compound; symmetry; system; theory; remark; result; experiment
CuAu-ordered GaAs0.5P0.5; -; (001)-plane biaxial strain: -4.5%; PBE+D3(BJ); -; m_e* 0.35 m_0; -
ordered NbAs0.5P0.5; Pc, no. 7; (001)-plane biaxial strain: +3%; MACE-MPA-0 (machine-learned potential); -; atomic volume 17.0 Å^3/atom; -
Sn4AsF4Cl; Cm; at 3 GPa; DFT-HSE06; doubtful: the step to a band edge, which was taken from another method's bands, may not hold here; calculated bandgap energy 0.54 eV; -
wurtzite GaN; P63mc; -; DFT (LDA); -; compression modulus 198 GPa; bulk modulus 188 GPa (hexagonal)
PtPdSi2; Pmc21, no. 26; +2% [001] uniaxial strain, lateral dimensions fixed; DFT-PBEsol; -; calculated bandgap energy 0.00 eV; -
HfTi2NbN4; P2/m, no. 10; -; PET-OMat-S (machine-learned potential); -; formation energy from the elements -1.57 eV per atom; -
Fe6GeSi; P4/mmm; -; DFT (LDA); -; magnetic moment 1.49 Bohr magnetons per atom; -
Se; P3121; -; DFT-PBE; -; calculated bandgap energy 0.43 eV; band gap 1.74 eV (hexagonal, 300 K)
TiSnS2Se2; P2/m, no. 10; (100)-plane biaxial strain: -1%; PBE+D3(BJ); -; atomic volume 21.8 Å^3/atom; -
YLuTa2O8; P2, no. 3; (010)-plane biaxial strain: -2.4%; DFT-r2SCAN; -; atomic volume 11.8 Å^3/atom; -
Mn6ZnSnC2; P4/mmm, no. 123; -; DFT-PBEsol; -; atomic volume 11.1 Å^3/atom; -
rock-salt indium nitride; -; -; LAK; -; compression modulus 171 GPa; bulk modulus 170 GPa
PtIn2; Fm-3m, no. 225; -; DFT-PBE; -; lowest zone-center optical phonon frequency (negative if imaginary) 125.9 cm-1; -
wurtzite gallium arsenide; P63mc, no. 186; -; DFT-PBE; -; atomic volume 23.7 Å^3/atom; GaAs (F-43m): volume 22.59 Å³/atom (diffraction)
SrAgAs; P63/mmc; -; MACE-MPA-0 (machine-learned potential); -; "stiffness matrix element C44 27.11 GPa; polycrystalline Poisson's ratio ν (Hill average) 0.244; speed of sound (longitudinal, polycrystalline) 3.877 km s⁻¹; aggregate shear-wave velocity V_S 2.257 km s⁻¹; Debye temperature from elastic constants 253.3 K"; Debye temperature 220 K (single crystal, calorimetric, low-temperature Cp/T fit with T^3 and T^5 terms)
copper cobalt tin selenide; Fmm2, no. 42; +0.75% [100]/[010] shear strain; WC; -; magnetic moment 0.00 Bohr magnetons per atom; -
CsCl-type AuCd; -; -; DFT-PBEsol; -; compression modulus 119 GPa; -
ordered Sn0.25Si0.625Ge0.125; P3m1, no. 156; +0.5% strain applied along the [11-20] axis; DFT-r2SCAN; -; "mean density of states in a window of roughly ±0.2 eV centred on E_F 0.038 states/eV per atom; energy difference ΔE with respect to the unstrained lattice 0.211 meV/atom; stress along the uniaxial loading direction (positive for tension) 0.616 GPa"; -
GeBi2STe3; R3m, no. 160; -; rev-vdW-DF2; -; atomic volume 30.3 Å^3/atom; -
alpha-bismuth triborate; -; (100)-plane biaxial strain: +2.25%; DFT-HSE06; -; calculated bandgap energy 5.26 eV; unstrained BiB3O6 (C2): band gap 4.55 eV (single crystal)
ordered Sc0.5Ga0.5N; P3m1, no. 156; -; DFT-PBEsol; -; direction-averaged hole mass m_h (harmonic mean) 2.378 m_0; -
Si8Ge7C; F-43m, no. 216; (001) biaxial strain, ε_∥ = +2%, ε_⊥ = 0; DFT-PBEsol; -; "mean density of states in a window of roughly ±0.4 eV centred on E_F 0.104 states/eV per atom; average in-plane stress (σ_xx + σ_yy)/2 (tensile > 0) 3.675 GPa"; -
ordered Ga0.2Al0.8Sb; Cm, no. 8; (100) biaxial strain, ε_∥ = +2.4%, ε_⊥ = 0; DFT (LDA); -; m_e* 0.03 m_0; -
BaSrOS; P4/mmm; -; MACE-MPA-0+D3(BJ) (machine-learned potential); -; formation energy from the elements -2.37 eV per atom; -
ordered Sn0.5Ge0.5O; Cmc21, no. 36; -; rev-vdW-DF2; -; atomic volume 16.5 Å^3/atom; -
barium hydride iodide; P4/nmm, no. 129; -; DFT (LDA); -; direction-averaged hole mass m_h (harmonic mean) 0.651 m_0; -
tin dioxide; I-42d, no. 122; -; r2SCAN+D3(BJ)-ATM; -; calculated smallest direct gap 2.911 eV; SnO2 (P42/mnm): band gap 3.6 eV (300 K, optical)
Ga3AlPSb3; P3m1; -; DFT (LDA); -; calculated bandgap energy 0.00 eV; -
Ba2ZrTiO6; Fm-3m; at 10 GPa; DFT-PBE; -; ε(0) 65.8; -
MnFe2Ni9; P4/mmm, no. 123; (001)-plane biaxial strain: +1.5%; RPBE; -; magnetic moment 1.23 Bohr magnetons per atom; -
BeZnSeTe; P3m1, no. 156; -; DFT-PBEsol; -; "lattice parameter along the a axis 3.957 Å; unit-cell edge length c 6.580 Å; mass density 5.230 g/cc; mean NN distance 2.397 Å; distance from tellurium to the closest atom in its first coordination shell 2.431 Å; longest Te bond length in the first coordination shell 2.538 Å"; -
Fe2HgN2O8; Fddd, no. 70; -; PBE+U; -; atomic volume 11.5 Å^3/atom; -